DFT results

Ga₂Ta (311) (space group Cmmm, #65), slab: large by the study of adsorption in BEEF-vdW (on RPBE's structures) => BEEF-vdW ensemble uncertainty in the H adsorption energy 0.06 eV
S₂Sc₂Te (space group Immm, #71) by HSE06 => computed VBM–CBM gap 1.52 eV
Hf₄N₂Tl (space group Cmcm, #63) by r2SCAN => elastic shear modulus 91 GPa, tensile modulus 235 GPa
SSe₄Zn₅ (11-23) (space group R3m, #160) by r2SCAN+rVV10 => surface energy per unit area 0.70 J m-2
Tb3NS3 (space group Pnma) by r2SCAN+rVV10 => electron density-of-states effective mass 0.61 m₀, DOS effective mass m_d* for holes 1.48 m₀, smallest splitting between the lowest and next conduction bands near the conduction band minimum 0.30 eV, m*_e along the lightest axis 0.26 m₀, heaviest principal electron mass 1.12 m₀, absolute CBM offset between spin channels 0.00 eV
Mg2HgZnS4 (space group I-4) by r2SCAN => crystal density 4.08 g/cc, energy relative to competing phases 32 meV/atom, energy of cohesion 3.25 eV per atom
Sn₂Te₃ (0001) (space group R-3m, #166) by the study of adsorption in HSE06 (starting from r2SCAN+rVV10's structures) => E_ads of CO (HSE06) 0.00 eV
DyNd₃ (space group P6₃/mmc, #194) by r2SCAN+rVV10 => elastic shear modulus 19 GPa, tensile modulus 49 GPa
CdS₂Zn (space group P-4m2, #115) by HSE06 => computed VBM–CBM gap 2.59 eV
HP₈Zr₂₄ (101) (space group P2, #3) by r2SCAN+rVV10 => WF 3.16 eV
Mg3ZnTe4 (space group P-43m) by HSEsol => computed VBM–CBM gap 2.74 eV
indium monotelluride (space group I4/mmm, #139) by r2SCAN+rVV10 => elongation of the Wulff shape 1.16, ECS flatness 1, Wulff area ratio A_{hkl}/A_total for the dominant form 43 %, mean specific surface energy of the Wulff polyhedron 0.357 J m-2, E_form (5 nm NP) -0.294 eV per atom, sphericity of the equilibrium crystal shape 0.95
yttrium orthovanadate (space group I4₁/amd, #141) by HSE06 => net magnetization 0.00 μB per atom
Ba2CaOsO6 (space group Fm-3m), neutral O vacancy by r2SCAN => change in total cell magnetization due to one vacancy 2 μB
Bi₂Pb₃Po₂S₄ (0001) (space group R-3m, #166) by r2SCAN+rVV10 => VBM depth below vacuum 4.99 eV
Al₄C₅Hf₂ (space group R-3m, #166), B interstitial by r2SCAN => binding energy of a single interstitial B atom 0.69 eV, ΔV_rel(B_i) -0.2 Å³, change in total magnetic moment of the cell on adding one B atom 0.00 μB
N₃₂Ta₁₅WZn₈ (space group Cm, #8) by r2SCAN => bulk modulus K 198 GPa
Mo₃Te₃Tl (space group P6₃/m, #176) by r2SCAN+rVV10 => formation energy from the elements -0.34 eV per atom
Fe₃GeNi₁₂ (111) (space group Im-3m, #229) by RPBE => hydrogen adsorption energy calculated with the RPBE functional -0.55 eV, adsorption energy of OH calculated with the RPBE functional -0.21 eV, RPBE adsorption energy difference ΔE_H − ΔE_OH -0.34 eV
Cd2SeS (space group I-42d) by r2SCAN+rVV10 => elastic shear modulus 15 GPa, tensile modulus 42 GPa
FePt₄ (space group I4/m, #87) by r2SCAN => elastic shear modulus 76 GPa, tensile modulus 207 GPa
layered LiMoO2 (space group R-3m) by PBEsol => formation energy from the elements -1.94 eV per atom
MgO₅Zn₄ (space group Cmc2₁, #36) by r2SCAN => volume per atom 11.8 Å³/atom
potassium gadolinium molybdate (space group Pbcn, #60) by r2SCAN => volume per atom 15.7 Å³/atom; vs measured: volume = 15.51 Å³/atom (293 K, diffraction)
AgBa₂O₄Sc (space group P4/mmm, #123) by r2SCAN => computed E_g (direct) 2.46 eV
B₆Ba₂CdO₁₂ (space group R-3, #148) by PBEsol ΔSCF => Stokes shift ΔS for Ce³⁺ ions 0.23 eV
AgAsIn₂Te₂ (space group I-4m2, #119), neutral missing Ag atom by r2SCAN+rVV10 => change in total cell magnetization due to one vacancy 0.00 μB
GaIn₃O₆ (space group R-3, #148) by r2SCAN+rVV10 => bulk modulus K 182 GPa
Ca₇MgO₃₂Zr₁₂ (space group Cm, #8) by r2SCAN => elastic shear modulus 41 GPa, tensile modulus 111 GPa
CoFe₂Mn₆ (space group P2₁/m, #11) by r2SCAN => surface energy γ of the lowest-energy face in its most stable termination 1.84 J m-2, electron work function for the energetically most favorable surface orientation and termination 4.02 eV
InS₄Sb (space group P2/m, #10) by r2SCAN+rVV10 => crystal density 4.38 g/cc, energy relative to competing phases 66 meV/atom, energy of cohesion 3.36 eV per atom
perovskite-type BCeRh₃ (310) by r2SCAN+rVV10 => surface energy per unit area 2.31 J m-2